Computed values

Task: estimate the PBEsol result for trigonal Al2 Ca1 Si2 (P$\bar{3}$m1).
Answer: logarithmic mean energy of the phonons that couple 21.5 meV and product of λ and the phonons' mean square energy 159 meV²

Task: estimate the r²SCAN result for rhombohedral Ca1 K2 O8 S2 (R$\bar{3}$m).
Answer: volume 13 Å³ per atom

Q: What does r2SCAN+rVV10 give for pseudobrookite-type aluminium titanate?
A: The calculated band gap is 3.5 eV.

Task: estimate the r2SCAN+rVV10 result for InGaS3 (Ama2).
Answer: hole mass in the heaviest direction 3.57 mₑ, holes' distance to the next band at their edge 0.62 eV, electrons' least distance to the next band, among the states near their edge 0.63 eV, holes' least distance to the next band, among the states near their edge 0.33 eV, distance from the electrons' edge to the other spin's 0.00 eV and distance from the holes' edge to the other spin's 0.00 eV

Q: What does r2SCAN+rVV10 give for tetragonal In1 Se2 Te2 Tl2 (P$\bar{4}$m2)?
A: The share of sunlight that a flat surface absorbs is 52 %, the plasmonic quality −ε1/ε2 at 633 nm is 0.00 and the reflectance at 633 nm is 38 %.

Task: estimate the r2SCAN+rVV10 result for hexagonal Cs1 Hg1 Sb1 (P$\bar{6}$m2).
Answer: formation energy -0.5 eV per atom

Task: estimate the r²SCAN result for tetragonal Ca3 F16 Li8 Mg1 (P4/nmm).
Answer: harmonic heat capacity per volume at 298 K by r2SCAN 3.34 MJ/(m³·K)

Q: What does HSE06 give for RbCdSb (P213)?
A: The calculated least direct gap is 1.41 eV.

Task: estimate the r2SCAN+rVV10 result for KH4ClF4 (I-42m).
Answer: formation energy -1.8 eV per atom

Q: What does r2SCAN+D4 give for cubic Bi1 Li1 S2 (Fd$\bar{3}$m)?
A: The volume is 21 Å³ per atom.

Q: What does r2SCAN with the coupling to phonons give for cubic Pb3 Th1 (Pm$\bar{3}$m)?
A: The Sommerfeld coefficient γ in r2SCAN is 15.11 mJ/(mol K²).

Task: estimate the r2SCAN+rVV10 result for orthorhombic K1 P2 Pt1 Rb1 (Cmcm).
Answer: volume 26 Å³ per atom

Task: estimate the HSE06 result for cubic Li1 Sb1 Se2 (Fd$\bar{3}$m).
Answer: calculated least direct gap 1.77 eV

Task: estimate the r²SCAN result for hexagonal Ga2 Mg6 Ni1 (P$\bar{6}$2m) (no spin).
Answer: calculated band gap 0.0 eV

Q: What does r2SCAN+rVV10 give for ScAuSi (P-6m2)?
A: The formation energy is -0.8 eV per atom.

Q: What does r²SCAN give for orthorhombic MnP (Pnma)?
A: The largest atomic moment is 2.25 μB, the magnetisation is 0.00 T, the size of the spin polarisation at Fermi level is 0.0 % and the lead of parallel spins over the best other order is -26 meV per magnetic atom.
Experiment gives it an ordered moment of 1.3 μB (for Mn) and a saturation moment per atom of 0.65 μB (single crystal, 0 K).

Q: What does r²SCAN give for hexagonal B2 Fe3 Gd1 (P6/mmm)?
A: The largest atomic moment is 7.31 μB, the magnetisation is 0.35 T, the size of the spin polarisation at Fermi level is 55 % and the lead of parallel spins over the best other order is -104 meV per magnetic atom.

Task: estimate the r²SCAN result for orthorhombic Cu3 Nb1 S2 Se2 (Cmm2).
Answer: electron effective mass 1.20 electron masses

Q: What does r2SCAN+rVV10 give for Ba2MgZnS4 (Cm)?
A: The density is 4.05 g/cm³ and the energy above competing phases is 38 meV/atom.

Q: What does r2SCAN+rVV10 give for rhombohedral Al3 C3 Sc1 (R$\bar{3}$m)?
A: The density is 3.31 g/cm³, the cohesive energy is 5.96 eV/atom and the states at Fermi level is 0.082 per eV per atom.

Q: What does r2SCAN+D4 give for monoclinic C2 Li1 N4 Sc1 (C2/m)?
A: The volume is 11 Å³ per atom.

Task: estimate the r2SCAN+rVV10 result for Be(N3)Cl (P1) (no spin).
Answer: formation energy -0.4 eV per atom

Task: estimate the r2SCAN+rVV10 result for rhombohedral C1 La2 N4 (R$\bar{3}$m).
Answer: calculated Kane energy of the transition across the least direct gap 0.06 eV

Q: What does HSE06 give for monoclinic Li2 S3 Ti1 (C2/m)?
A: The calculated band gap is 1.6 eV.

Q: What does PBEsol give for hexagonal In5 La3 Rh1 (P$\bar{6}$2m)?
A: The phonon-limited resistivity at 300 K along the best direction is 69.98 μΩ cm, the ratio of the highest to the lowest resistivity by direction is 2.04, the phonon-limited resistivity at 77 K by Ziman's formula is 17.65 μΩ cm, the rise of the phonon-limited resistivity with temperature at 300 K is 0.344 % per K, the Drude lifetime of the electrons at 300 K is 9.6 fs and the plasma energy in PBEsol is 2.45 eV.

Task: estimate the r²SCAN result for Lu2RhIr (P4/mmm).
Answer: volume 19 Å³ per atom

Task: estimate the PBEsol result for tetragonal Ca1 Li2 Mg2 Tl5 (P4/mmm).
Answer: formation energy -0.2 eV per atom

Q: What does a calculation of effective masses (r2SCAN on HSE06's structure, without spin-orbit coupling) give for rhombohedral PbTeO$_3$ (lead tellurite) (R3m)?
A: The hole mass in the lightest direction is 0.33 mₑ, the hole mass in the heaviest direction is 0.59 mₑ, the holes' distance to the next band at their edge is 1.92 eV, the electrons' least distance to the next band, among the states near their edge is 0.34 eV and the holes' least distance to the next band, among the states near their edge is 1.83 eV.

Task: estimate the r2SCAN+rVV10 result for tetragonal Ba3 O5 Sn1 (I4cm).
Answer: volume 18 Å³ per atom

Task: estimate the r2SCAN+rVV10 result for CoTe2 (P-3m1) (no spin).
Answer: formation energy -0.2 eV per atom
Measurements on CoTe2 (Pnnm) find a formation enthalpy of -19.5 kcal/mol (measured at 603-723 K, corrected to 298 K with estimated heat capacity change, emf cell).

Q: What does r2SCAN with spin-orbit coupling give for KBiTi2O6 (I4mm)?
A: The spin splitting at the valence edge in r2SCAN is 0.000 meV, the Rashba coefficient of the valence edge in r2SCAN is 0.01 eV Å, the spin splitting at the conduction edge in r2SCAN is 23 meV, the Rashba coefficient of the conduction edge in r2SCAN is 0.35 eV Å and the share of the conduction edge's spins on one axis in r2SCAN is 50 %.

Task: estimate the r2SCAN+rVV10 result for monoclinic Cs1 Se3 Te1 (P2$_1$/c).
Answer: magnetic moment 0.0 μB per atom